With r²SCAN+rVV10, we obtain for Sc2SnO5 [P-1] a calculated band gap Eg of 3.64 eV.
With PBE0, we obtain for Mo2 O5 [C2/c] a calculated band gap Eg of 1.89 eV.
Calculations on B1 Ga1 O6 Sn2 [P21/c] with r²SCAN+rVV10 yield a calculated band gap Eg of 0.17 eV.
Experimentally, ScVO4 (I41/amd) has an optical gap of 3.49 eV (77 K, lowest band of the luminescence excitation spectrum). With DD-r²SCANH, we obtain for scheelite-type ScVO4 [I41/a] a calculated band gap Eg of 4.38 eV.